K2RbCsSe6 [Cm] | revPBE (remark: doubtful: it includes the strain energy of another functional's geometry) | energy relative to the composition-weighted average of RbKSe3 and CsKSe3 in their P1 forms: -3.844 meV/atom
tetragonal LaOBiS2, 2D form, 2 ML | PBE+D3 | electron affinity: 4.6 eV
α-cesium perrhenate(001) surface, film 14.7 angstroms in thickness | HSE06@PBE | valence band maximum below the vacuum level: 8.5 eV
Sn2CuAu(11-20) surface [P-3m1], film 4.3 angstroms in thickness | PBEsol (remark: doubtful: it includes the strain energy of another functional's geometry) | γ_surf: 0.8 J m⁻²
InPd2Sr2 [C2/c], lead on the indium site, x_Pb = 25% | r²SCAN+rVV10 | D(E) averaged from about 0.4 eV below to about 0.4 eV above EF: 0.442 states/eV per atom
hafnium titanate(110) surface [C2/m], film 3.6 angstroms in thickness | PBE+U (remark: doubtful: it includes the strain energy of another functional's geometry) | γ_surf: 0.6 J m⁻²
AlInSSe [Pm] | PBE+rVV10L | reciprocal of the direction-averaged inverse hole effective mass: 0.349 m_0
AlGa2Sb3 [P3m1], zinc on the aluminum site, site fraction 1/4 | PBE | calculated highest occupied to lowest unoccupied eigenvalue gap: 0.000 eV
SrMg2N2 [P-3m1], (11-20) surface, 3.6 Å film | LDA | valence band maximum below the vacuum level: 3.4 eV
PdCo(11-20) surface [R-3m], film 9.2 angstroms in thickness | LDA | electron work function: 4.6 eV
AlB2N3(100) surface [Imm2], film 5.5 angstroms in thickness | PET-OMAD-S+D3(BJ) (machine-learned potential) | γ_surf: 2.3 J m⁻²
CoRuV2Si2(100) surface [Pmn2_1], film 7.4 angstroms in thickness | PBE | D(E) averaged from about 0.2 eV below to about 0.2 eV above EF: 0.829 states/eV per atom
Ga4PAs3 [R3m] | PBE | formation energy from the elements: -0.4 eV atom⁻¹
GaS [P63mc], sheet, 1 layer | r²SCAN+D3(BJ) | valence band maximum below the vacuum level: 6.6 eV [measured: GaS (P63/mmc): ionisation energy 6.5 eV (ultraviolet photoemission in ultrahigh vacuum)]
NbLiN2 [R-3m] | PBEsol | calculated energy band gap: 0.9 eV
CuAl2-type CrSb2 [I4/mcm], (101) surface, 10.8 Å film | PBE | mean NN distance: 2.747 Å | slab thickness d between the centres of the outermost atoms: 9.258 Å | shortest nearest-neighbor distance: 2.708 Å
face-centered cubic hafnium, neutral lattice vacancy, supercell of 27 atoms | r2SCAN | D(E) averaged from about 0.4 eV below to about 0.4 eV above EF: 1.294 states/eV per atom
TaSn3Se8 [P2/m], neutral Ta-on-Sn antisite (site 1 of 2), 24-atom cell | PBE+D3(BJ) | average outward displacement of the defect's nearest neighbors: -0.142 Å | largest displacement of a host atom: 0.308 Å
Zr2CN [P4/mmm] | r²SCAN+SOC | D(E) averaged from about 0.2 eV below to about 0.2 eV above EF: 0.231 states/eV per atom | mean Fermi speed: 8.593 10⁵ m/s
NiCoGeSi(010) surface [Pmc2_1], film 11.6 angstroms in thickness | PBEsol | D(E) averaged from about 0.2 eV below to about 0.2 eV above EF: 0.367 states/eV per atom
bismuth telluride [R-3m], 2D form, 2 ML | HSE03 | valence band maximum below the vacuum level: 5.2 eV [measured: Bi2Te3 (R-3m): ionisation energy 5.3 eV (photoemission threshold)]
ZrHfN2(11-20) surface [P-6m2], film 6.2 angstroms in thickness | PBE | electron work function: 3.1 eV
Mo2Hf [Fd-3m], neutral molybdenum on the hafnium site, 24-atom simulation cell, Mo-rich chemical potentials | PET-OMat-S (machine-learned potential) | energy of formation: 0.9 eV
yttrium chloride [C2/m] | PBE | calculated energy band gap: 4.5 eV